PBEsol run on As2FeGaO6 (space group R3, No. 146) finished: highest spin moment of any atom = 3.956 Bohr magnetons
LDA run on NiClI (space group R3m), at 1 GPa finished: highest spin moment of any atom = 1.118 Bohr magnetons
PBE+U run on CrVO4-type PVO4 (space group Cmcm, No. 63) finished: highest spin moment of any atom = 1.910 Bohr magnetons; vs measured: ordered moment = 0.8 μB (for V, at 2 K, by neutron diffraction, on a powder)
PBE+U run on Tl2FeO2 (space group Ibam) finished: highest spin moment of any atom = 3.710 Bohr magnetons
HSE06 run on ZrCrN2 (space group P-6m2, No. 187) finished: highest spin moment of any atom = 2.923 Bohr magnetons
r2SCAN run on MnNiMo2O8 (space group C2/m, No. 12) finished: highest spin moment of any atom = 4.450 Bohr magnetons
PBE+U run on ZnMnSeS (space group P3m1, No. 156), +1.6% biaxial strain in the (0001) plane finished: highest spin moment of any atom = 4.588 Bohr magnetons
r2SCAN run on Sr2CoSe3O9 (space group P-1, No. 2) finished: highest spin moment of any atom = 2.690 Bohr magnetons
PBE run on VWO5 (space group Pmn21, No. 31), spins alternating (001) planes finished: highest spin moment of any atom = 0.526 Bohr magnetons, energy relative to the ferromagnetically initialized configuration = 6.44 meV per V atom
PBE run on LaCo2BP (space group Cmcm) finished: highest spin moment of any atom = 0.000 Bohr magnetons
PW91 run on O3-type NaCrS2 finished: highest spin moment of any atom = 2.761 Bohr magnetons; vs measured: ordered moment = 2.48 μB (for Cr, powder neutron diffraction)
PBE+U run on KNa6VO6 (space group R-3m) finished: highest spin moment of any atom = 0.000 Bohr magnetons
HSE06 run on KRb3Ni2O4 (space group Amm2, No. 38) finished: highest spin moment of any atom = 1.414 Bohr magnetons
PBE+U run on GdPdPb2 (space group Cmcm, No. 63) finished: highest spin moment of any atom = 6.950 Bohr magnetons
r2SCAN run on La4AgCrO8 (space group Cmmm) finished: highest spin moment of any atom = 2.790 Bohr magnetons
PBE+U run on La2MnVO6 (space group P21/c, No. 14) finished: highest spin moment of any atom = 4.540 Bohr magnetons